DFT results

DFT-PBEsol gives Sr3Al2Si2 (Immm) a cell volume per atom of 27.0 Å³/atom. In experiments on it, the volume is 26.64 Å³/atom (diffraction). DFT-r2SCAN predicts that Nb7B4C4 (Immm) has a total magnetic moment per atom of 0.00 μB/atom. DFT-r2SCAN gives TiV3 (Fm-3m) a cell volume per atom of 15.0 Å³/atom. DFT-r2SCAN predicts that CsNaCd2 (R3m) has an electrical resistivity due to phonon scattering at 300 K in the direction of highest conductivity (r²SCAN plus any spin-orbit coupling correction) of 27.24 micro-ohm cm. Meep, on r2SCAN with the gap of HSE06 predicts that Sr2PbO4 (Pbam) has an ER of the wire-grid polarizer (WGP) at 193 nm of 22.9 dB and a WGP transmission T (λ = 193 nm) of 33 %. r2SCAN+U predicts that InMoO4 (Cmmm) has a density of 6.31 g/cm^3 and an energy relative to competing phases of 8 meV per atom. r2SCAN, of the electrons alone, at long wavelengths gives Ba2BiTaO6 (C2/m) a n of 2.266 and a birefringence Δn of 0.017. DFT-r2SCAN predicts that SrIn2As2 (0001) (P63/mmc) has a surface energy of 0.86 J/m^2. DFT-r2SCAN predicts that Ti3PdAl4 (P4/mmm) has a G of 71 GPa and a Young modulus of 181 GPa. DFT-PBEsol predicts that CaSc3AsSe3 (Pm-3m) has a total magnetic moment per atom of 0.00 μB/atom. DFT-HSE06 predicts that Bi8S3 (R-3m) has a calculated energy band gap of 0.00 eV. DFT-r2SCAN predicts that Nb2Pd (Fmmm) has a density of 9.64 g/cm^3, an energy relative to competing phases of -11 meV per atom, an atomisation energy per atom of 5.90 eV per atom and a density of states at the Fermi energy of 0.661 per eV per atom. DFT-HSE06 predicts that NaLa5Mg4W4O24 (Cm) has a total magnetic moment per atom of 0.00 μB/atom. r2SCAN+rVV10 gives Sr2La2MgTi3O12 (P1) a bulk elastic modulus of 168 GPa. r2SCAN+rVV10, from the optical spectrum predicts that CaAu6Bi2 (P3m1) has a free-carrier plasma frequency ωp of 2.23 eV. anisotropic Eliashberg theory in r2SCAN gives Zr3ZnO (Cmcm) a r2SCAN superconducting critical temperature from the anisotropic Eliashberg equations of 1.4 K. r2SCAN+rVV10 gives layered LiCoO2 (R-3m) a total magnetic moment per atom of 0.00 μB/atom. DFT-HSE06 predicts that cubic double perovskite Pb2ScTaO6 has a cell volume per atom of 13.4 Å³/atom. DFT-r2SCAN predicts that NdMgHg (P-62m) (remark: 4f levels left out) has a calculated energy band gap of 0.00 eV. DFT-r2SCAN predicts that V3P (120) (P42/n) has a surface energy of 2.49 J/m^2. r2SCANh predicts that K3NbO(AsO4)2 (Pnma) has a total magnetic moment per atom of 0.00 μB/atom. the Bethe-Salpeter equation (on r2SCAN's bands) gives SrSiN2 (P21/c) a lowest singlet exciton binding energy from the Bethe–Salpeter equation of 0.487 eV, a singlet–triplet exchange splitting of the lowest exciton of 109.2 meV and an E(first non-dark singlet) − E(S1) of 0.000 meV. DFT-r2SCAN predicts that PuRh2Si2 (I4/mmm) has a maximum on-site magnetic moment of 4.89 μB, a μ_0M_s of 0.00 T, a magnitude of the spin polarisation P at the Fermi energy of 0.00 % and a magnetic energy difference ΔE = E_other − EFM (lowest-energy other order) of -33 meV per magnetic atom. r2SCAN+rVV10 predicts that RbCu2TaTe4 (Ama2) has a wavenumber of the lowest optical phonon at the Γ point of 24 cm-1 and a wavenumber of the highest vibrational mode at the Brillouin zone center with TO–LO splitting of 233 cm-1.